Calculated properties

As measured, Cs2AgF4 (Cmce) has a saturation moment per atom of 0.1143 μB (K2NiF4-type layered perovskite, powder, 5 K, field-magnetization scan). Within r2SCAN, Cs₂AgF₄ in Cmce (remark: the magnetic order is undecided) is found to have a maximum atomic magnetic moment μ_max of 0.56 Bohr magnetons, a volume magnetization μ0M of 0.08 T and a min(E_non-FM) − EFM of 0.0 meV per magnetic atom. Mg₈Pd₄₀Sb₇P in I4/mmm was studied in r2SCAN, where its cell volume per atom equals 16.6 Å³ per atom. Within PET-MAD, by classical dynamics at 300 K, Nb₁₄S₅ in Pnma (temperature: 1600) is found to have an αL(300 K) from MD with a universal MLIP of 9.7 ×10⁻⁶ K⁻¹. Within the study of a defect (r²SCAN, against HSE06's band edges), interstitial Lu in Ag6SiO4(SO4) in I41/amd is found to have a defect formation enthalpy at mid-gap EF under the growth conditions most favourable to the defect of 4.41 eV and a ΔEf of the interstitial (EF at mid-gap, μ of the pure element) of -4.97 eV. When MnMoO4 (α, C2/m) is measured, the density is 4.178 g/cm³ (from lattice constants). wolframite-type MnMoO₄ in P2/c was studied in r²SCAN+U, where its ρ equals 5.20 g/cm3 and its decomposition energy ΔEd (compound minus competing phases) equals -78 meV atom⁻¹. The (101̄2) surface plane of Mg₂IrGa₃ in P6₃/mmc was studied in r2SCAN, where its surface energy γ equals 1.05 J/m². Within r²SCAN+U, a neutral vacant vanadium site in Gd₂V₂O₇ in P1̄ (V-rich) is found to have a ΔEf of 3.99 eV. Within r2SCAN, Pt2Si2Sb in P63/mmc is found to have a shear elastic modulus of 42 GPa and a Young's modulus E of 114 GPa. Within r²SCAN+rVV10, Pu₃Sb₄ in I4̄3d is found to have a net spin moment of 0.00 Bohr magnetons per atom. Within r2SCAN, the (100) surface plane of Y₂CdGe₂ in P4/mbm is found to have a surface energy γ of 1.14 J/m². KRuP in P4/nmm was studied in r²SCAN+rVV10, where its elongation of the equilibrium morphology equals 1, its flatness of the Wulff construction equals 7.9, its Wulff area ratio A_{hkl}/A_total for the dominant form equals 77 %, its average surface energy of the equilibrium crystal shape equals 0.30 J/m², its E_f of a 5 nm nanoparticle equals -0.518 eV per atom and its equilibrium morphology sphericity equals 0.51. Within r2SCAN, the (011̄8) surface plane of CdGaSbS in R3m is found to have a surface energy γ of 0.48 J/m². Within r2SCAN, the (100) surface plane of Rh₃Te₂ in Cmcm is found to have a surface energy γ of 0.79 J/m². Within r2SCAN, Ag₅SiO₄ in Pnnm is found to have an electron effective mass in the lightest direction of 0.58 m0, a maximum directional electron effective mass of 0.74 m0, a vertical energy gap from the conduction band edge to the next band up of 0.00 eV, a smallest splitting between the lowest and next conduction bands near the conduction band minimum of 0.00 eV, a splitting between the spin-up and spin-down conduction band minima of 0.00 eV and a minimum eigenvalue of the hole effective-mass tensor of 1.47 m0. Ba₂₄Zr₅ReO₃₆ in P3̄ was studied in r2SCAN (remark: the magnetic order is undecided), where its maximum atomic magnetic moment μ_max equals 1.41 Bohr magnetons, its volume magnetization μ0M equals 0.03 T and its min(E_non-FM) − EFM equals 0.0 meV per magnetic atom. MgZr6Sn in P-6m2 (start: r²SCAN) was studied in G0W0 from r²SCAN, where its quasiparticle renormalization factor Z at EF from G₀W₀ on top of r²SCAN equals 0.69, its quasiparticle band narrowing at the Fermi energy (G₀W₀ on top of r²SCAN) equals 6 % and its occupied bandwidth from G₀W₀ on top of r²SCAN equals 4.86 eV. Within r2SCAN, Fe₅SiB₂ in I4/mcm is found to have a shear elastic modulus of 127 GPa and a Young's modulus E of 316 GPa. Measurements on Cs2O4 (I4/mmm) find a formation enthalpy of -137.64 kcal/mol. CsO₂ in C2/m was studied in r2SCAN, where its formation energy from the elements equals -0.96 eV per atom. The (110) surface plane of LiPdTe in F4̄3m was studied in r2SCAN, where its surface energy γ equals 0.62 J/m². Within r²SCAN+rVV10, Rb₂Hg₃Se₄ in Ibam is found to have a shear elastic modulus of 9 GPa and a Young's modulus E of 23 GPa. The (312) surface of Co4Ni in I4/m was studied in r2SCAN, where its work function φ equals 4.44 eV. Within r²SCAN+rVV10, the Se interstitial in Ge₂AsTe₆ in C2/c is found to have a M_tot(host cell + one Se atom) − M_tot(host cell) of 0.00 Bohr magnetons. AgGa₅Se₄S₄ in P4̄ was studied in r2SCAN, where its cell volume per atom equals 23.2 Å³ per atom. Within r2SCAN, Ti₃Re₂Ag in P4/mmm is found to have a formation energy from the elements of -0.32 eV per atom. Within r²SCAN+rVV10, BaPd₃Cu₂ in P6/mmm is found to have a cell volume per atom of 17.8 Å³ per atom. SrYAgS₃ in C2/m was studied in r2SCAN, where its shear elastic modulus equals 31 GPa and its Young's modulus E equals 81 GPa. Within r²SCAN+rVV10, atokite (Pd₃Sn) is found to have a formation energy from the elements of -0.53 eV per atom. Within r²SCAN, harmonic, AcNi₂ in Fd3̄m is found to have a min. optical phonon freq. at Γ (DFT-r2SCAN, neg. if imag.) of 86 cm^-1, a largest vibrational wavenumber at the Brillouin-zone centre (r2SCAN, LO shift omitted) of 160 cm^-1, a lowest r2SCAN vibrational frequency among modes that double the unit cell (negative for an imaginary mode) of 29 cm^-1, a r2SCAN most negative phonon frequency (0 if no imaginary modes) of 0 cm^-1, an ω_max (r2SCAN) of 160 cm^-1 and a phonon DOS centroid (r2SCAN) of 116 cm^-1. Within r2SCAN, VOs in Pm3̄m is found to have a bulk modulus of 295 GPa. InZr₆N₄ in Cmcm was studied in r2SCAN, where its cell volume per atom equals 14.9 Å³ per atom. AgHgO₂ in C2/m was studied in r2SCAN, where its maximum atomic magnetic moment μ_max equals 0.29 Bohr magnetons, its volume magnetization μ0M equals 0.00 T, its spin polarization ratio at the Fermi energy (absolute value) equals 0.00 % and its min(E_non-FM) − EFM equals -9 meV per magnetic atom. HfTi3O8 in P-1 was studied in r²SCAN+rVV10, where its bulk modulus equals 182 GPa.